First-principles data

Ni3Si [No. 221]; PBEsol; volume 10.4 Å³/atom
Cu3Au-type Pd3Sn; PET-OMAD-S (machine-learned potential); volume 15.7 Å³/atom; vs observed: volume = 15.71 Å³/atom (diffraction)
CoCu2Al [No. 123]; EAM (force field) (remark: doubtful: it relaxed to a cell whose proportions differ from the given one's by over 8%); volume 12.9 Å³/atom
AlB2-type YB2, +1.5% equibiaxial strain in (10-10); WC; volume 12.2 Å³/atom; vs observed: unstrained YB2 (P6/mmm): volume = 12.12 Å³/atom (diffraction)
PdCu2Sn [No. 187]; PET-OMat-S (machine-learned potential); volume 17.2 Å³/atom
Ti2Mo2CN [No. 119]; r2SCAN; volume 12.6 Å³/atom
L10 TiAl, -1.5% equibiaxial strain in (001); MEAM (force field); volume 16.3 Å³/atom
L12 PtCu3; r2SCAN; volume 12.5 Å³/atom
AlB2-type MgB2, under uniaxial strain of +0.8% in the [0001] direction; PBEsol; volume 9.5 Å³/atom; vs observed: unstrained MgB2 (P6/mmm): volume = 9.68 Å³/atom (diffraction)
PbMgSe2 [R-3m]; PBEsol; volume 24.3 Å³/atom
SrCd2Ge2 [No. 139]; PET-OMAD-S (machine-learned potential); volume 23.2 Å³/atom; vs observed: volume = 24.18 Å³/atom (diffraction)
NbIn3 [No. 225]; PBEsol; volume 21.7 Å³/atom
LaYS2 [No. 123]; PBE; volume 23.4 Å³/atom
antifluorite Mg2Si; PBEsol; volume 21.1 Å³/atom; vs observed: volume = 21.22 Å³/atom (diffraction)
NaYSe2 [No. 166], -1.6% equibiaxial strain in (0001); PBEsol; volume 24.4 Å³/atom
rock-salt PbSe [Fm-3m], -2.4% biaxial strain in the (001) plane; PET-MAD-S 1.6 (machine-learned potential); volume 28.4 Å³/atom; vs observed: unstrained PbSe (Fm-3m): volume = 28.67 Å³/atom (298 K, diffraction)
TaVSi [P3m1]; PBEsol; volume 15.4 Å³/atom
Si, external pressure of 2 GPa; PBEsol; volume 19.6 Å³/atom; vs observed: Si (Fd-3m) at ambient pressure: volume = 20.02 Å³/atom (300 K, diffraction)
Hf2Au [I4/mmm]; PBE; volume 20.6 Å³/atom; vs observed: volume = 20.19 Å³/atom (diffraction)
Pt2Si [No. 139], external pressure of 4 GPa; PET-OMat-S (machine-learned potential); volume 15.4 Å³/atom; vs observed: Pt2Si (I4/mmm) at ambient pressure: volume = 15.49 Å³/atom (diffraction)
AlAs; PBEsol; volume 22.9 Å³/atom; vs observed: volume = 22.67 Å³/atom (diffraction)
CuAu-ordered In0.5Ga0.5Sb; r2SCAN; volume 32.0 Å³/atom
In2GaN3 [No. 164]; PBEsol; volume 11.5 Å³/atom
NbVN2 [No. 187]; LDA; volume 9.4 Å³/atom
WC-type MoN; WC; volume 10.0 Å³/atom; vs observed: MoN (P63mc): volume = 10.01 Å³/atom (diffraction)
TaP [No. 109], external pressure of 2 GPa; PBEsol; volume 15.3 Å³/atom
Pt, under uniaxial strain of -2.4% in the [110] direction; EAM (force field); volume 15.0 Å³/atom; vs observed: unstrained Pt (Fm-3m): volume = 15.09 Å³/atom (diffraction)
GaAlN2 [R-3m]; PBE+D3(BJ); volume 8.9 Å³/atom
WVC2 [No. 25]; PBEsol; volume 9.7 Å³/atom
antifluorite Na2S [No. 225], -1.5% equibiaxial strain in (110); LDA; volume 21.4 Å³/atom; vs observed: unstrained Na2S (Fm-3m): volume = 23.39 Å³/atom (diffraction)
delta-Al3Ni2 [No. 164], external pressure of 2 GPa; PET-MAD-S 1.6 (machine-learned potential); volume 13.3 Å³/atom
NbSiC2 [P3m1]; PET-MAD-S 1.6 (machine-learned potential); volume 12.3 Å³/atom